{"compound": "Ga3P2As", "space_group": "P3m1", "method": "SevenNet-l3i5 (machine-learned potential)", "V/N [Å3/atom]": 21.7}
{"compound": "Ga₂AlSb₃", "space_group": "I4̄m2, #119", "method": "PBE", "V/N [Å3/atom]": 30.3}
{"compound": "MgSnO2", "space_group": "P4mm", "system": "at 4 GPa", "method": "PET-MAD-S 1.6+D3(BJ) (machine-learned potential)", "V/N [Å3/atom]": 15.0}
{"compound": "Y₂Si₂O₇", "space_group": "P2₁/m, #11", "method": "MACE-MPA-0+D3(BJ) (machine-learned potential)", "V/N [Å3/atom]": 13.0, "experiment": "volume 12.79 Å³/atom (diffraction)"}
{"compound": "cubic SrZrO₃", "method": "PBE", "V/N [Å3/atom]": 14.7, "experiment": "SrZrO3 (Pnma): volume 13.79 Å³/atom (diffraction)"}
{"compound": "Ag₃Li₃Sn₂", "space_group": "Pmm2, #25", "method": "PBE", "V/N [Å3/atom]": 18.4}
{"compound": "GaSc6InN8", "space_group": "C2/m", "method": "PBEsol", "V/N [Å3/atom]": 11.2}
{"compound": "Pt₃In₃Sn₂", "space_group": "Pmm2, #25", "method": "PBE", "V/N [Å3/atom]": 23.3}